Calculated properties

tetragonal CGe2Si (P-4m2), (001)-plane biaxial strain: +3% by PET-OMat-S (machine-learned potential) -> mean atomic volume 17.4 Å3/atom
rock-salt AsSn, uniaxial [001] strain of +2% by SevenNet-0 (machine-learned potential) -> mean atomic volume 25.2 Å3/atom
rhombohedral STeZn2 (R3m), uniaxial [0001] strain of -1% by PBE+U -> mean atomic volume 24.2 Å3/atom
hexagonal Cu6PtRh (P-6m2) by PW91 -> mean atomic volume 12.7 Å3/atom
trigonal AlGaN2 (P3m1) by rSCAN -> mean atomic volume 11.1 Å3/atom
AgCuAl2 (P4/mmm) by EAM (force field) (remark: doubtful: it relaxed to a cell whose proportions differ from the given one's by over 8%) -> mean atomic volume 15.7 Å3/atom
L10 PtZn, pressurized to 5 GPa by optB88-vdW -> mean atomic volume 14.4 Å3/atom; vs experiment: PtZn (P4/mmm) at ambient pressure: volume 14.40 Å³/atom (diffraction)
orthorhombic MoN2W (Pmm2) by DFT-PBEsol -> mean atomic volume 10.0 Å3/atom
Ge2Si (I41/amd) by DFT-PBEsol -> mean atomic volume 21.7 Å3/atom
cubic AlB3N4 (P-43m) by DFT-PBEsol -> mean atomic volume 7.0 Å3/atom
cubic AlSb (F-43m) by PET-OMat-S (machine-learned potential) -> mean atomic volume 30.2 Å3/atom; vs experiment: volume 28.86 Å³/atom (diffraction)
Hf2Pd (I4/mmm) by DFT-PBEsol -> mean atomic volume 18.8 Å3/atom; vs experiment: volume 19.48 Å³/atom (diffraction)
zinc-blende ZnSe (F-43m), +1% biaxial strain in the (111) plane by Stillinger-Weber (force field) -> mean atomic volume 23.0 Å3/atom; vs experiment: unstrained ZnSe (F-43m): volume 22.55 Å³/atom (diffraction)
wurtzite GaN, (0001)-plane biaxial strain: -0.75% by DFT (LDA) -> mean atomic volume 11.0 Å3/atom; vs experiment: unstrained GaN (P63mc): volume 11.52 Å³/atom (diffraction)
alpha-GeTe (R3m), +2% biaxial strain in the (11-20) plane by RPBE -> mean atomic volume 30.3 Å3/atom; vs experiment: unstrained GeTe (Fm-3m): volume 27.27 Å³/atom (diffraction)
fluorite-type Cl2Sr by PET-OMAD-S (machine-learned potential) -> mean atomic volume 27.5 Å3/atom; vs experiment: volume 28.23 Å³/atom (diffraction)
Sc2CuAu (P4/mmm) by DFT-r2SCAN -> mean atomic volume 18.3 Å3/atom
rock-salt SrS (Fm-3m), -1.2% uniaxial strain along [111] by DFT-PBEsol -> mean atomic volume 26.6 Å3/atom; vs experiment: unstrained SrS (Fm-3m): volume 27.26 Å³/atom (diffraction)
c-AsB, (111)-plane biaxial strain: +1.6% by BLYP -> mean atomic volume 15.0 Å3/atom; vs experiment: unstrained AsB (F-43m): volume 13.63 Å³/atom (diffraction)
NaCl-type CaSe, uniaxial [001] strain of +0.75% by DFT-PBEsol -> mean atomic volume 25.4 Å3/atom
rock-salt SSc, pressurized to 2 GPa by MACE-MPA-0 (machine-learned potential) -> mean atomic volume 17.3 Å3/atom; vs experiment: SSc (Fm-3m) at ambient pressure: volume 17.23 Å³/atom (diffraction)
trigonal GaHPbSn (P3m1) by DFT-r2SCAN -> mean atomic volume 21.4 Å3/atom
Nb2FeRuSb2 (P-4m2) by PET-OMAD-S (machine-learned potential) -> mean atomic volume 18.1 Å3/atom
cubic Ag (Fm-3m), (001)-plane biaxial strain: +0.75% by DFT (LDA) -> mean atomic volume 16.2 Å3/atom; vs experiment: unstrained Ag (Fm-3m): volume 17.05 Å³/atom (293 K, diffraction)
SrBi3 (Pm-3m) by optB88-vdW -> mean atomic volume 33.7 Å3/atom
half-Heusler AlLiSi, (110)-plane biaxial strain: +1% by DFT (LDA) -> mean atomic volume 17.1 Å3/atom; vs experiment: unstrained AlLiSi (F-43m): volume 17.38 Å³/atom (diffraction)
tetragonal CdMgTe2 (P-4m2) by DFT-PBEsol -> mean atomic volume 33.8 Å3/atom
rhombohedral AgAuSn (R3m) by DFT-PBE -> mean atomic volume 21.0 Å3/atom
tetragonal BaCu2S2 by DFT-PBE -> mean atomic volume 19.6 Å3/atom; vs experiment: BaCu2S2 (Pnma): volume 19.51 Å³/atom (diffraction)
trigonal MgSe2Zn (P3m1) by DFT (LDA) -> mean atomic volume 23.5 Å3/atom
delafossite AlCuO2 (R-3m), pressurized to 8 GPa by DFT (LDA) -> mean atomic volume 9.3 Å3/atom; vs experiment: AlCuO2 (R-3m) at ambient pressure: volume 10.04 Å³/atom (diffraction)
tetragonal Ca2OS (P4/mmm) by DFT-PBEsol -> mean atomic volume 18.5 Å3/atom